DFT results

crystal & symmetry & system & observed & functional & remark & result \\
\hline
tetragonal zinc phosphide & - & Co-on-Zn substitution ($\mathrm{Co_{Zn}}$) (site 2 of 3), 1 in every 24 substituted & undoped Zn3P2 (P42/nmc): band gap = 1.51 eV (300 K) & r2SCANh & - & calculated widest gap near the Fermi level 1.080 eV; calculated gap between filled and empty levels 1.080 eV; net spin moment of the cell 3 μB; largest spin moment on one atom 2.352 μB \\
germanium difluoride (GeF$_{2}$) & P2$_{1}$2$_{1}$2$_{1}$, #19 & - & - & HSE06 & - & calculated widest gap near the Fermi level 5.190 eV; calculated gap between filled and empty levels 5.190 eV \\
sodium orthotitanate (Na$_{4}$TiO$_{4}$) & P-1, #2 & neutral Na-site vacancy ($\mathrm{V_{Na}}$) (site 3 of 4), simulation box of 36 atoms & - & r2SCAN & - & calculated widest gap near the Fermi level 3.979 eV; calculated gap between filled and empty levels 0.000 eV \\
Ti2TaMn3 & P4/mmm & (110) surface, 6.3 Å film & - & r2SCAN & doubtful & net moment 0.7 μB per atom \\
BaCaLa & P4/nmm, #129 & - & - & PBEsol & - & volume 43 Å³ per atom \\
NbPtGe & P-6m2, #187 & - & - & PBEsol & - & lowest optical phonon at the zone centre (negative if imaginary) 79.88 cm⁻¹ \\
BeCu2I4 & I-42m & Zn substituting for Cu, 1 in 10 & - & r2SCAN & - & net spin moment of the cell 1 μB; largest spin moment on one atom 0.411 μB \\
MgV$_{2}$O$_{4}$ & Imma, #74 & Se-on-O substitution ($\mathrm{Se_{O}}$) (next to 2 Mg and 2 V), 1 in every 16 substituted & - & HSE06 & - & density of states within about 0.4 eV of the Fermi level 0.000 states/eV per atom; net spin moment of the cell 16 μB; largest spin moment on one atom 1.718 μB \\
BaAgP(11-20) slab & P6$_{3}$/mmc, #194 & thickness t = 4.4 Å & - & r2SCAN+SOC & - & electron affinity 2.2 eV \\
TaNbAsP & P1, #1 & neutral As-on-P antisite ($\mathrm{As_{P}}$) (site 1 of 2), 24-atom simulation cell, with respect to the elemental phases & - & PBEsol & - & defect formation energy 0.8 eV \\
Zr4PdAg & P4/mmm & neutral Pd-on-Ag antisite, 24-atom cell & - & MS-B86bl & - & density of states within about 0.4 eV of the Fermi level 0.659 states/eV per atom \\
CdHgS2 & R3m & (11-20) surface, 6.2 Å film & - & r2SCAN & - & electron affinity 4.3 eV \\
IrNiSn$_{4}$ & P4/mmm, #123 & - & - & r2SCAN+rVV10 & - & energy of formation -0.2 eV per atom \\
Sc6BiO12 & R-3 & neutral O vacancy (4-fold site), 38-atom cell & - & PBEsol & - & mean outward shift of the defect site's first shell of neighbours 0.259 Å; largest shift of a host atom 0.391 Å \\
NaLi2LaP2 & P-3m1 & - & - & BLYP+D3 & doubtful: it includes the strain energy of another functional's geometry & energy of formation -1.2 eV per atom \\
Ag2 Be1 S4 Sn1 & I-4 & (100) face, 8.4 Å film & - & HISS & - & ionization potential 6.1 eV \\
CaCu$_{11}$Si & P-1, #2 & neutral Cu-site vacancy ($\mathrm{V_{Cu}}$) (next to 1 Ca, 12 Cu and 1 Si), simulation box of 26 atoms & - & optPBE-vdW & - & density of states within about 0.4 eV of the Fermi level 0.323 states/eV per atom \\
Zn$_{2}$Al$_{7}$(10-10) slab & P-31m, #162 & thickness t = 4.2 Å & - & HISS & - & work function 4.4 eV \\
L12 CrPt$_{3}$ & Pm-3m, #221 & Ge-on-Pt substitution ($\mathrm{Ge_{Pt}}$), 8.33% Ge doping & - & r2SCAN & - & density of states within about 0.4 eV of the Fermi level 0.831 states/eV per atom; spin polarisation near the Fermi level 65.58 %; net spin moment of the cell 13.08 μB; largest spin moment on one atom 3.298 μB \\
Cu$_{2}$BiO$_{4}$ & C2/c, #15 & Si-on-Bi substitution ($\mathrm{Si_{Bi}}$), 1 in every 4 substituted & - & r2SCAN & - & density of states within about 0.4 eV of the Fermi level 0.230 states/eV per atom; spin polarisation near the Fermi level -39.48 %; net spin moment of the cell 3 μB; largest spin moment on one atom 0.593 μB \\
Ti$_{2}$WPd$_{3}$Ge$_{3}$ & Amm2, #38 & - & - & r2SCAN+SOC & - & density of states within about 0.4 eV of the Fermi level 0.698 states/eV per atom \\
Ta$_{2}$Se & P4/nmm, #129 & P-on-Se substitution ($\mathrm{P_{Se}}$), 1 in every 8 substituted & - & LDA & - & density of states within about 0.4 eV of the Fermi level 0.547 states/eV per atom \\
Pb$_{3}$Sn$_{2}$SeTe$_{4}$ & Imm2, #44 & - & - & MACE-MPA-0 (machine-learned potential) & - & volume 33 Å³ per atom \\
Sc$_{2}$NbB$_{6}$ & P6/mmm, #191 & - & - & r2SCAN & - & density of states within about 0.4 eV of the Fermi level 0.171 states/eV per atom \\